Simulation summary

* Sc2Ni2Zn, (010) film, about 8 Å thick (on the ordered crystal's own axes), with Ir for the outermost Ni: HSE06 work function 3.84 eV
* LaPdAuGe2 (P4/nmm): r2SCAN+SOC ΔHf -0.80 eV atom⁻¹
* Sc8As3Te4S (R-3m), Te_As^{0}, 32-atom cell, from the pure elements: HSE06 (remark: doubtful: it includes the strain energy of another functional's geometry) defect formation energy 0.98 eV
* InAl2NAs2 (Cm), Si substituting for N, 1 in 6: HSE06 mean density of states in a window of roughly ±0.4 eV centred on EF 0.123 states/eV per atom
* La3PAs2 (Immm): HSE06 (remark: doubtful: the gap is so narrow that the bands may be crossed or inverted) theoretical direct band gap 0.526 eV
* NaInGe (F-43m), Mg substituting for Na, 1 in 8: r²SCAN mean density of states in a window of roughly ±0.4 eV centred on EF 0.150 states/eV per atom
* Ra2AuO3 (Immm), (001) slab, 13.4 Å film: r²SCAN ⟨dNN⟩ 2.320 angstrom, distance between the top and bottom atomic planes of the slab 10.88 angstrom, minimum distance between any two atoms 2.056 angstrom
* Na2CN2 (C2/m), (100) slab, 9.5 Å film: PBEsol ionization potential (IP) 4.17 eV
* In5As3S3 (Pm), Zn_In (next to 4 As), 1 in 15: TPSSh (remark: doubtful) total spin moment per cell 0.000 μ_B, largest on-site spin moment 0.000 μ_B
* ZrNbMn4 (F-43m), Nb_Mn^{0}, 24-atom cell, from the pure elements: r²SCAN defect formation energy 0.34 eV
* SrBa2NSb (P4/mmm): r²SCAN mean atomic volume 31.7 Å³/atom
* Sr2Mn2O5 (Pbam): r²SCAN (remark: not the ground state) largest on-site spin moment 3.347 μ_B [experiment: ordered moment = 3.44 μB (for Mn, 20 K, neutron powder diffraction)]
* LuScMn2Fe2C4 (C2): SOGGA11 mean atomic volume 11.2 Å³/atom
* Y4N3 (I4/mmm): HSEsol mean density of states in a window of roughly ±0.2 eV centred on EF 0.249 states/eV per atom
* Sc2InN3 (Pmmn), (010) slab, 6.8 Å film: HSE06 ⟨dNN⟩ 2.219 angstrom, distance between the top and bottom atomic planes of the slab 4.612 angstrom, minimum distance between any two atoms 2.180 angstrom
* Ba2Cu2S3O (Fmmm): r²SCAN ΔHf -1.30 eV atom⁻¹
* U2RhC2 (I4/mmm): PBEsol+SOC (remark: doubtful) mean density of states in a window of roughly ±0.4 eV centred on EF 1.780 states/eV per atom, largest on-site spin moment 0.451 μ_B, highest atom-resolved orbital moment mL in absolute value 0.415 μ_B
* GaAl4P4As (Cm), (010) slab, 5.8 Å film: r²SCAN theoretical direct band gap 0.877 eV
* NiAl2O4 (I4_1/amd), Na_Ni, 1 in 4: PBEsol mean density of states in a window of roughly ±0.4 eV centred on EF 0.296 states/eV per atom, spin polarization ratio near the Fermi energy -99.87 %, total spin moment per cell 7 μ_B, largest on-site spin moment 1.702 μ_B
* Ag2CdSnS3Se (Cm): TASK energy at which optical absorption first reaches 10 per micrometre 2.540 eV, 589 nm reflectivity 19.56 %, n at 589 nm 2.558, k (589 nm) 0.249, n at 193 nm 2.160, k (193 nm) 1.140
* MoN (P31c): LDA mean density of states in a window of roughly ±0.4 eV centred on EF 0.387 states/eV per atom
* YScO3 (Pnma), La substituting for Sc, 12.5% La: r²SCAN theoretical largest spacing between adjacent energy levels near the Fermi level 4.643 eV, theoretical occupied-unoccupied gap 4.643 eV [experiment: YScO3 (phase not stated): band gap = 5.8 eV (film, co-sputtered on Ge)]
* NaBaGaF6 (P312), F_i^{0}, 27-atom cell, from the pure elements: r²SCAN defect formation energy 0.24 eV
* ScGaN2 (P3m1), Si_Ga, 1 in 9: PBEsol energy of substitution -0.21 eV
* Cu2GeS2Se (Imm2), (010) slab, 22.4 Å film: HSE06 conduction band minimum below the vacuum level 4.44 eV
* RaSrNiWO6 (F-43m): r²SCAN (remark: not the ground state) a-axis length 8.048 angstrom
* MgCu2SiSe4 (Pmn21): HSE06 a-axis length 7.983 angstrom, lattice parameter b 6.835 angstrom, c-axis lattice parameter 6.539 angstrom [experiment: a = 7.953, b = 6.797, c = 6.507 Å (293 K, diffraction, on the paper's own axes)]
* Cd8S3Se3Te2 (Pm), neutral H interstitial, 32-atom cell, from the pure elements: PBEsol (remark: doubtful: the cell, or its vacuum, may be too small for this result) defect formation energy 1.46 eV
* PtPdSi (Pnma), neutral Pd vacancy, 24-atom cell: HSE06 mean density of states in a window of roughly ±0.4 eV centred on EF 0.163 states/eV per atom
* Y2ScGe2 (P4/mbm), (100) slab, 10.9 Å film: HSE06 work function 2.99 eV
* IrCoPbO6 (P-31m): MS1 theoretical Eg 0.00 eV
* LaIrO5 (C2/c): r²SCAN mean density of states in a window of roughly ±0.4 eV centred on EF 0.416 states/eV per atom, spin polarization ratio near the Fermi energy 32.33 %, largest on-site spin moment 0.652 μ_B